* face-centered cubic Pb, at 3 GPa: r²SCAN cell volume per atom 29.2 Å³/atom; vs experiment: Pb (Fm-3m) at ambient pressure: volume = 30.33 Å³/atom (diffraction)
* HfZrS2Se2 (Cm), +2.25% uniaxial strain along [001]: PET-MAD-S 1.6+D3(BJ) (machine-learned potential) cell volume per atom 24.2 Å³/atom
* Sn2SiGe3N8 (Cm): GLLB-SC (remark: doubtful) hole effective mass (harmonic mean over directions) 0.934 m0
* Mo2Ru5Co (Amm2): GGA-PBE unit-cell edge length a 4.307 Å, lattice parameter b 5.447 Å, c lattice constant 9.425 Å, density ρ 11.36 g cm⁻³, mean distance to the closest neighbouring atom 2.656 Å, shortest Ru nearest-neighbour distance 2.639 Å